When LaRhP [I41md] (-0.8% uniaxial strain along [110]) is calculated with r²SCAN+rVV10, the volume is 20.3 Å³ per atom.
When KLaPbF6 [P3] is calculated with r²SCANh, the calculated band gap is 6.46 eV.
We ran PBEsol on ordered SnS0.75Te0.25 [C2/m] and found that its lowest optical phonon at the zone centre (negative if imaginary) is -39.12 cm⁻¹.
We ran HSE03 on Ga2BiSbO8 [Cmmm] and found that its calculated band gap is 1.38 eV.
When NiRh2Sc [P4/mmm] is calculated with HSE06, the lowest optical phonon at the zone centre (negative if imaginary) is 158.1 cm⁻¹.
When Sr4Te3 [R-3m] (at 1 GPa) is calculated with PBEsol (remark: without LO-TO splitting), the highest zone-center phonon frequency is 155 cm⁻¹.
When AlGa2PN2 [Imm2] is calculated with PET-OMAD-S (machine-learned potential) (remark: without LO-TO splitting), the highest zone-center phonon frequency is 602 cm⁻¹.
When NaNCO [Cmcm] is calculated with r²SCAN, the static dielectric constant is 5.1.
When AgNaS [P4/nmm] is calculated with r²SCAN+D3(BJ) (remark: doubtful: it includes the strain energy of another functional's geometry), the formation energy is -0.77 eV per atom.
We ran rVV10 on ZrTiSe3Te [P3m1] and found that its lowest optical phonon at the zone centre (negative if imaginary) is 25.07 cm⁻¹.
We ran PET-MAD-S 1.6 (machine-learned potential) on La3Ba [P4/mmm] and found that its shear modulus (Hill average) is 6.09 GPa, its Young's modulus (Hill average) is 16.50 GPa, its elastic constant C11 is 36.30 GPa, its elastic constant C12 is 7.85 GPa, its elastic constant C13 is 15.53 GPa and its elastic constant C33 is 21.84 GPa.
We ran HSE06 on Al3AuY3Ge2 [P-62m] and found that its calculated band gap is 0.00 eV.
We ran PET-OMat-S (machine-learned potential) on W3NiTiHf [R3m] and found that its volume is 16.8 Å³ per atom.
When L12 GaFe3 (-2% (001) biaxial strain) is calculated with HSE06, the volume is 12.9 Å³ per atom. When unstrained GaFe3 (Pm-3m) is measured, the volume is 12.45 Å³/atom (diffraction).
When ordered ZnMo0.5W0.5S4 [P2] is calculated with rVV10, the shear modulus (Hill average) is 17.81 GPa, the Young's modulus (Hill average) is 46.20 GPa, the highest zone-centre vibration of the computed cell is 430.3 cm⁻¹, the energy of mixing from ZnMoS4 and ZnWS4 in the P2/c structure is -0.264 meV/atom and the Poisson's ratio (Hill average) is 0.297.
When AgPtW [P4/nmm] is calculated with PET-OMat-S (machine-learned potential), the lowest optical phonon at the zone centre (negative if imaginary) is 38.16 cm⁻¹.
When CuNa5Sb2 [R-3m] is calculated with PBEsol (remark: doubtful: two programs disagree under PBEsol), the lattice thermal conductivity along the c axis at 300 K is 0.735 W/(m K).
When BiTiSe2 [P-6m2] is calculated with HSE06, the spin polarisation near the Fermi level is 32.12 % and the largest spin moment on one atom is 0.783 μB.
When Pt7PdSi4 [I-42m] is calculated with mBEEF, the density of states within about 0.4 eV of the Fermi level is 0.254 states/eV per atom.
We ran r²SCAN50 on Cu2MgGeSeTe3 [Cm] and found that its calculated band gap is 3.17 eV.
We ran r²SCAN on NiMn2Cr [Fm-3m] (+3.6% (001) biaxial strain) and found that its volume is 14.1 Å³ per atom.
We ran PBEsol on Rh2MoMg [P4/mmm] and found that its density of states within about 0.2 eV of the Fermi level is 0.697 states/eV per atom, its shear modulus (Hill average) is 98.95 GPa, its Young's modulus (Hill average) is 250.6 GPa, its elastic constant C11 is 357.8 GPa, its elastic constant C12 is 84.43 GPa and its elastic constant C13 is 131.3 GPa.
When Mg4CdZnSe6 [P2/m] is calculated with r²SCAN (remark: without LO-TO splitting), the highest zone-center phonon frequency is 322 cm⁻¹.
When Sr2Ca4TeSe5 [C2] (+1.12% shear strain between [100] and [010]) is calculated with PBEsol, the energy relative to the unstrained cell is 0.327 meV/atom and the shear stress is 0.337 GPa.
We ran PET-OMat-S (machine-learned potential) on GaBr2I [P63/mmc] and found that its volume is 42.7 Å³ per atom.
When Ga3AuBa [I4mm] is calculated with PET-MAD-S 1.6 (machine-learned potential), the formation energy is -0.61 eV per atom.
We ran PBEsol on RuMoGe [P-6m2] and found that its bulk modulus is 255 GPa.
We ran r²SCAN on Ga2InN2Sb [Imm2] and found that its volume is 19.2 Å³ per atom.
We ran PBEsol on PdRhAs [F-43m] and found that its volume is 15.7 Å³ per atom.
When Bi2GaBaLi [I-4m2] is calculated with r²SCAN, the density of states within about 0.2 eV of the Fermi level is 0.083 states/eV per atom.
We ran evGW@r²SCAN on Mg2Hg2Se3Te [P3m1] (+1% biaxial strain in the (0001) plane) and found that its calculated smallest direct gap is 0.818 eV.
We ran PET-MAD-S 1.6 (machine-learned potential) on Al2B4As3Sb3 [P3m1] (at the lattice parameters of Ga2B4As3Sb3) and found that its lowest optical phonon at the zone centre (negative if imaginary) is 51.26 cm⁻¹.